Q: What does HLE17 give for BaLuFe2O5 in P4/mmm?
A: The net magnetic moment is 0.98 μB per atom.

Task: estimate the HSE06+D3 result for zirconium sulfide (ZrS₃) in P2₁/m, monoclinic.
Answer: volume 21.1 Å³ per atom

Q: What does rVV10 give for C₄H₄Cl₂HgN₂O in P2₁/c, monoclinic (remark: doubtful: two programs disagree under rVV10)?
A: The mean electron effective mass is 1.51 electron masses.

Q: What does PET-OMAD-S (machine-learned potential) give for intermetallic Sc₃ZrIr₂Rh₂ in P4mm, tetragonal?
A: The elastic constant C44 is 67.16 GPa and the Poisson's ratio (Hill average) is 0.382.

Task: estimate the PBEsol+DMFT result for chromium palladium telluride (CrPd₅Te) in P4/mmm, tetragonal (pressurized to 16 GPa).
Answer: largest lasting moment of a d shell in the paramagnet 4.264 μB and largest instantaneous moment of a d shell 4.362 μB

Task: estimate the r²SCAN result for MoWO6 in P4mm (-1% biaxial strain in the (001) plane).
Answer: lowest optical phonon at the zone centre (negative if imaginary) -191.5 cm⁻¹

Q: What does r2SCAN+D3(BJ) give for Zr3Pt4Sb4 in I-42m?
A: The static dielectric constant is 18.2.

Q: What does TM give for intermetallic Fe₃Co₄Sn in P4/mmm, tetragonal (in the Fe₃Co₄Ge lattice)?
A: The density of states within about 0.2 eV of the Fermi level is 0.693 states/eV per atom, the spin polarisation near the Fermi level is -52.05 % and the largest spin moment on one atom is 2.767 μB.

Q: What does LDA give for Kr in Fm-3m?
A: The elastic constant C44 is 4.54 GPa and the Poisson's ratio (Hill average) is 0.297.

Q: What does GGA-PBEsol give for lanthanum yttrium oxide (LaYO₃) in R-3, rhombohedral ((11-20) plane strained biaxially by -0.75%)?
A: The energy relative to the unstrained cell is 0.937 meV/atom and the mean in-plane stress, positive in tension is -1.290 GPa.

Q: What does r²SCAN give for Li2BeSiTe4 in P1?
A: The mean electron effective mass is 0.54 electron masses.

Task: estimate the r2SCAN+D3(BJ) result for La₂SiBr₂ in R-3m, rhombohedral (remark: doubtful).
Answer: hole mass (harmonic mean over directions) 0.950 m_e

Task: estimate the r²SCAN result for MnFeF6 in R-3 (remark: not the ground state).
Answer: formation energy -2.67 eV per atom

Task: estimate the LDA result for AlCuC₄N₄ in P-43m, cubic.
Answer: mean electron effective mass 2.74 electron masses

Task: estimate the SevenNet-l3i5 (machine-learned potential) result for In₂Cu₂NiAuTa₂ in P-4m2, tetragonal (remark: doubtful: it relaxed to a cell whose proportions differ from the given one's by over 8%).
Answer: shear modulus (Hill average) 28.48 GPa, Young's modulus (Hill average) 80.57 GPa, elastic constant C11 204.0 GPa, elastic constant C12 133.0 GPa, elastic constant C13 142.8 GPa and elastic constant C33 173.4 GPa

Q: What does rev-vdW-DF2 give for WHf₂S₂Se₄ in Cm, monoclinic?
A: The volume is 22.0 Å³ per atom.

Task: estimate the r²SCAN result for lanthanum magnesium silicide (La₂Mg₅Si₃) in P4mm, tetragonal.
Answer: volume 22.7 Å³ per atom

Q: What does LDA give for Ge₅Si₄C₃ in Pm, monoclinic (shear strain of +5.4% between the [001] and [010] directions)?
A: The density of states within about 0.4 eV of the Fermi level is 0.102 states/eV per atom.

Task: estimate the GGA-PBEsol result for Cs2LiRhF6 in Fm-3m.
Answer: volume 15.3 Å³ per atom

Q: What does r2SCAN+rVV10 give for C₅₂H₄₆S₄ in P-1, triclinic (remark: doubtful)?
A: The hole mass (harmonic mean over directions) is 7.499 m_e.

Q: What does HSE06+D3 give for C₄H₃N₃ in Pc, monoclinic (uniaxially strained by +3% along [001])?
A: The calculated smallest direct gap is 5.660 eV, the energy relative to the unstrained cell is 1.312 meV/atom and the uniaxial stress, positive in tension is 1.286 GPa.

Task: estimate the HSE06 result for hafnium chromium molybdenum nitride (Hf₂CrMoN₂) in Amm2, orthorhombic (remark: doubtful).
Answer: spin polarisation near the Fermi level 16.90 %

Q: What does GGA-PBEsol give for strontium neodymium palladium arsenide (SrNdPd₂As₂) in Imm2, orthorhombic?
A: The formation energy is -1.07 eV per atom.

Q: What does HSE06 give for ordered Mg₀.₅Zn₀.₅S₀.₂₅Te₀.₇₅ in R3m, rhombohedral?
A: The volume is 28.8 Å³ per atom.

Q: What does HSE06 give for CrSi2-type Al₂W (pressurized to 2 GPa)?
A: The calculated band gap is 0.00 eV.

Q: What does HSE12 give for intermetallic Ni₄AuAl₃ in P4/mmm, tetragonal?
A: The calculated band gap is 0.00 eV.

Q: What does r2SCAN+D3(BJ) give for AlAsSe in P2₁/m, monoclinic?
A: The hole mass (harmonic mean over directions) is 0.796 m_e, the shear modulus (Hill average) is 12.53 GPa, the Young's modulus (Hill average) is 31.44 GPa and the Poisson's ratio (Hill average) is 0.254.

Task: estimate the GGA-PBEsol result for CaPb2Hf3O9 in Cmmm (at 3 GPa).
Answer: calculated smallest direct gap 3.104 eV

Task: estimate the r2SCAN+rVV10+SOC result for GeCl3F3Si in C2/m (remark: doubtful).
Answer: hole mass (harmonic mean over directions) 1.655 m_e

In the lab, YSi2 (P6/mmm) shows a volume of 17.71 Å³/atom (diffraction).
Task: estimate the LDA result for tetragonal YSi₂.
Answer: volume 18.3 Å³ per atom

Task: estimate the GGA-PBEsol result for intermetallic WNi₃ in P4/mmm, tetragonal.
Answer: calculated band gap 0.00 eV

Task: estimate the HSE06 result for silver sodium chloride (AgNa₄Cl₅) in Immm, orthorhombic (in the KNa₄Cl₅ lattice).
Answer: bulk modulus 17 GPa